DFT results

At the DFT-HSE06 level, a (101)-oriented surface of scheelite-type lanthanum arsenate (La termination above O, from the bulk band edges) shows an ionization potential of 6.68 eV. At the DFT-HSE06 level, the (100) surface of YVO4 (I41/amd) (ending in O over YVO2, from the bulk band edges) shows an ionization potential of 8.68 eV. At the r2SCAN+U level, a (0001)-oriented surface of ilmenite-type manganese metagermanate (R-3) (Mn termination above 3 O, from the bulk band edges) shows an ionization potential of 4.46 eV. At the DFT-HSE06 level, a (110)-oriented surface of As2 La4 O3 S6 (Iba2) (S termination above As, S and La, from the bulk band edges) shows an ionization potential of 6.77 eV. At the DFT-r2SCAN level, the (103) surface of MgMn2Se3 (Immm) (ending in MgMn2Se3 over MgMn2Se3, from the bulk band edges) shows an ionization potential of 4.75 eV. According to DFT-HSE06, a (10-11)-oriented surface of Cs1 S2 Tb1 (R-3m) (a half layer of Cs termination above S, from the bulk band edges) (remark: 4f levels left out) has an ionization potential of 4.57 eV. At the r2SCAN+rVV10 level, the (001) surface of C10H12Br10S8 (P-1) (ending in H over H and C, from the bulk band edges) shows an ionization potential of 5.11 eV. At the DFT-HSE06 level, a (010)-oriented surface of Be1 Cd1 S2 (Pmc2_1) (S termination above Be, from the bulk band edges) shows an ionization potential of 6.93 eV. At the DFT-r2SCAN level, the (001) surface of Ti3Ni4Sb4 (I-42m) (ending in 2 Ni over Sb, from the bulk band edges) shows an ionization potential of 4.43 eV. At the DFT-r2SCAN level, the (001) surface of Ca2WO5 (C2) (ending in O over Ca, from the bulk band edges) shows an ionization potential of 5.45 eV. At the DFT-r2SCAN level, a (110)-oriented surface of lanthanum cuprate (Cmce) (a half layer of Cu termination above La, from the bulk band edges) shows an ionization potential of 3.35 eV. At the DFT-HSE06 level, a (100)-oriented surface of C17H9Cl2NO3Pb (P-1) (H termination above Cl, from the bulk band edges) shows an ionization potential of 6.54 eV. At the DFT-HSE06 level, a (21-30)-oriented surface of beta-copper thiocyanate (P6_3mc) (CuSCN termination above CuSCN, from the bulk band edges) shows an ionization potential of 5.80 eV. In experiments on CuSCN (beta-CuSCN, P63mc), the ionisation energy is 5.72 eV (film, synchrotron photoelectron spectroscopy). According to r2SCAN+U, a (100)-oriented surface of anapaite (Ca2Fe(PO4)2·4H2O) (O termination above H, from the bulk band edges) has an ionization potential of 5.34 eV. At the DFT-HSE06 level, a (001)-oriented surface of tetragonal scheelite BVO (2 O termination above BiV, from the bulk band edges) shows an ionization potential of 7.92 eV. At the DFT-HSE06 level, a (010)-oriented surface of C4H6ClCuN10 (P2/c) (Cl termination above a half layer of H and 2 C, from the bulk band edges) shows an ionization potential of 6.73 eV.